First-principles data

kyanite (Al$_2$SiO$_5$), external pressure of 3 GPa by DFT-PBEsol -> effective mass of electrons 0.41 mₑ
K4NiAu6Pb2 (space group R-3m) by DFT-PBE -> magnetic moment per atom 0.00 Bohr magnetons per atom
W$_2$MoSi$_6$ (space group C222), (001) biaxial strain, ε = +0.5% by PET-OMAD-S+D3(BJ) (machine-learned potential) (remark: without LO-TO splitting) -> highest-frequency Γ mode without LO–TO splitting 432 1/cm
diamond cubic elemental silicon by DFT-PBEsol -> Hill shear modulus 61.58 GPa, modulus of elasticity (Hill average) 151.6 GPa, c$_{11}$ 156.7 GPa, c$_{12}$ 62.40 GPa, c$_{44}$ 73.62 GPa; vs experiment: shear modulus = 66.6 GPa (isotropic aggregate from single-crystal elastic data), Young's modulus = 165 GPa, C11 = 165.77 GPa (diamond structure, 298 K), C12 = 64 GPa (cubic, single crystal, 298 K), C44 = 80 GPa (cubic)
Mg3CdO4 (space group Cm), at 4 GPa by DFT-PBEsol -> unit-cell edge length a 10.63 Å, b-axis lattice constant 3.538 Å, c-axis lattice parameter 10.68 Å, theoretical density 4.355 g/cm³, mean nearest-neighbor separation 2.037 Å, shortest Cd–X distance (X in the first shell) 2.125 Å
ScSbSeTe2, sheet, +1.2% biaxial strain in its plane by DFT-PBEsol (remark: without LO-TO splitting) -> highest-frequency Γ mode without LO–TO splitting 239 1/cm
Li$_2$VNbO$_6$ (space group R3) by DFT-PBE (remark: without LO-TO splitting) -> highest-frequency Γ mode without LO–TO splitting 865 1/cm
zinc blende boron monophosphide by GW (G₀W₀@PBEsol) -> computed E$_{gap}$ 1.90 eV; vs experiment: band gap = 2.0 eV (300 K)